Q: What does HSE06+D3 give for AuF4 in Fdd2?
A: The atomic volume is 14 Å3/atom.

Q: What does PBEsol give for Na2MnN2 in No. 72?
A: The atomic volume is 13 Å3/atom.

Task: estimate the r2SCAN+rVV10 result for CoGa2VTe6 in No. 7.
Answer: atomic volume 27 Å3/atom

Task: estimate the r2SCAN result for Co3Cu5 in No. 164.
Answer: atomic volume 11 Å3/atom

Q: What does r2SCAN+U give for Co8(AsPO7)(P2O7)3 in No. 1?
A: The atomic volume is 11 Å3/atom.

Task: estimate the r2SCAN+rVV10 result for CuMoS2 in No. 1.
Answer: atomic volume 16 Å3/atom

Task: estimate the r2SCAN+rVV10 result for BiFeMoSbO7 in No. 9.
Answer: atomic volume 13 Å3/atom

Q: What does r2SCAN+rVV10 give for Pb7SnTe8 in No. 225?
A: The atomic volume is 34 Å3/atom.

Q: What does SCAN give for Mn4PbAs2 in No. 194?
A: The atomic volume is 19 Å3/atom.

Task: estimate the r2SCAN result for α-quartz silica in No. 152.
Answer: atomic volume 13 Å3/atom
When it is measured, the volume is 12.55 Å³/atom (diffraction).

Q: What does r2SCAN give for SrGaO in No. 166?
A: The atomic volume is 19 Å3/atom.

Task: estimate the r2SCAN result for Y4MnN5 in No. 129.
Answer: atomic volume 14 Å3/atom